compound; symmetry; system; theory; remark; result; measured
intermetallic Au₂Ag₆Bi; Immm; 3 GPa; AM05; doubtful: the k-mesh, or the interpolation on it, may be too coarse; density of states within about 0.2 eV of the Fermi energy 0.251 states/eV per atom; -
Ta2Ni3; P4/nmm; -; EAM (force field); doubtful: it relaxed to a cell whose proportions differ from the given one's by over 8%; volume 13.3 Å³/atom; -
Al₂Ga₅P₃Sb₄; R3m; +3% (0001) biaxial strain; r²SCAN; -; volume 26.3 Å³/atom; -
cotunnite-type calcium dihydride; -; -; PBEsol; -; volume 11.4 Å³/atom; volume = 12.25 Å³/atom (150 K, diffraction)